DFT results

With DFT (r2SCAN), we obtain for GaRh2Sc in Fm-3m an average volume per atom of 14.8 Å^3/atom. With DFT (r2SCAN), we obtain for Al3OsLu2 in P6_3/mmc an average volume per atom of 19.4 Å^3/atom. With DFT (r2SCAN), we obtain for YCdTiO4F in Pnma an average volume per atom of 13.7 Å^3/atom. Calculations on PaCo5H2 in Cmmm with DFT (r2SCAN) yield an average volume per atom of 11.0 Å^3/atom. Calculations on W12O35S in P4mm with hybrid DFT (HSE06) yield an average volume per atom of 14.8 Å^3/atom. Calculations on NbTi5C4 in C2/m with DFT (r2SCAN) yield an average volume per atom of 12.3 Å^3/atom. With hybrid DFT (HSE06), we obtain for BeBCN3 in P63/m an average volume per atom of 11.3 Å^3/atom. With r2SCANh, we obtain for magnesium orthogermanate (Mg2GeO4) in P4_122 an average volume per atom of 10.2 Å^3/atom. In experiments on Mg2GeO4 (Fd-3m), the volume is 10.01 Å³/atom (diffraction). Calculations on Ag2SiS3 in C2/m with r2SCAN+rVV10 yield an average volume per atom of 21.4 Å^3/atom. With r2SCAN+rVV10, we obtain for (H3O)8Sn3(XeCl4)Cl20·32H2O in P-1 (no spin) an average volume per atom of 11.2 Å^3/atom. Calculations on WCoBe in Imma with DFT (r2SCAN) yield an average volume per atom of 11.2 Å^3/atom. With DFT (r2SCAN), we obtain for Cr5Se8 in C2/m an average volume per atom of 22.9 Å^3/atom. With DFT (r2SCAN), we obtain for pyrochlore cadmium pyrotantalate an average volume per atom of 12.8 Å^3/atom. In the lab, it shows a volume of 12.71 Å³/atom (diffraction). Calculations on CeLaN3 in Cmcm with DFT (r2SCAN) yield an average volume per atom of 15.2 Å^3/atom. With r2SCAN+rVV10, we obtain for Ba5K2Cs2O7 in P-3m1 an average volume per atom of 23.2 Å^3/atom. With DFT (r2SCAN), we obtain for SrCa2SiO5 in I4/mcm an average volume per atom of 12.7 Å^3/atom. With DFT (r2SCAN), we obtain for Li3Sr3MgGa5Al8N16 in P1 an average volume per atom of 11.9 Å^3/atom. With DFT (PBEsol), we obtain for Ir2AgP2Cl in I4/mmm an average volume per atom of 18.9 Å^3/atom. With r2SCAN+rVV10, we obtain for VS in P42/mcm an average volume per atom of 16.0 Å^3/atom. In experiments on VS (P63/mmc), the volume is 14.21 Å³/atom (diffraction). With HSE06+D3, we obtain for cadmium chloride (CdCl2) in P-3m1 an average volume per atom of 24.3 Å^3/atom. In the lab, CdCl2 (R-3m) shows a volume of 24.94 Å³/atom (diffraction). Calculations on W2Ru5SiB2 in P4/mbm with DFT (r2SCAN) yield an average volume per atom of 12.1 Å^3/atom. With DFT (r2SCAN), we obtain for Ti2MnFe3Ge2 in P-4m2 an average volume per atom of 11.9 Å^3/atom. With r2SCAN+rVV10, we obtain for ScFrO2 in P4/nmm an average volume per atom of 20.0 Å^3/atom. With DFT (r2SCAN), we obtain for Tl4S3 in Pnma an average volume per atom of 29.6 Å^3/atom. Experiment gives Tl4S3 (P21/c) a volume of 27.92 Å³/atom (diffraction).